Simulation summary

InGa2PSb2 (space group I-4m2, #119) / PBEsol / atomic volume: 27.4 Å^3/atom
PbSi4C3Ge2 (space group R3m) / rev-vdW-DF2 / atomic volume: 15.3 Å^3/atom
sphalerite-type ZnTe / PBEsol+D3(BJ) / atomic volume: 26.8 Å^3/atom [experimental value: volume = 28.22 Å³/atom (diffraction)]
HfWO5 (space group Cm), -0.5% biaxial strain in the (100) plane / PET-OMAD-S (machine-learned potential) / atomic volume: 14.0 Å^3/atom
VMoCo2Si2 (space group Pmn21, #31), (001)-plane biaxial strain: +1.5% / PBEsol / atomic volume: 12.2 Å^3/atom
CaC2-type BaO2 / SevenNet-0 (machine-learned potential) / atomic volume: 17.4 Å^3/atom [experimental value: volume = 16.33 Å³/atom (diffraction)]
Na2MnFeF7 (space group Imma) / PBE+U / atomic volume: 14.0 Å^3/atom
ZrTiN2 (space group P-6m2, #187), (0001)-plane biaxial strain: +1.5% / LDA / atomic volume: 10.6 Å^3/atom
Cu2CdSnO4 (space group C2/m, #12), (001)-plane biaxial strain: +1.5% / PBE / atomic volume: 14.7 Å^3/atom
β-SiBr4, (100)-plane biaxial strain: +1% / r²SCAN+D3(BJ) / atomic volume: 33.9 Å^3/atom [experimental value: unstrained SiBr4 (P21/c): volume = 33.91 Å³/atom (147 K, diffraction)]
Ga4Al2P5As (space group Cm, #8), (001)-plane biaxial strain: -2% / GFN1-xTB (tight binding) / atomic volume: 21.7 Å^3/atom
Hf2ZrTaO8 (space group Pmm2, #25) / PBE / atomic volume: 11.2 Å^3/atom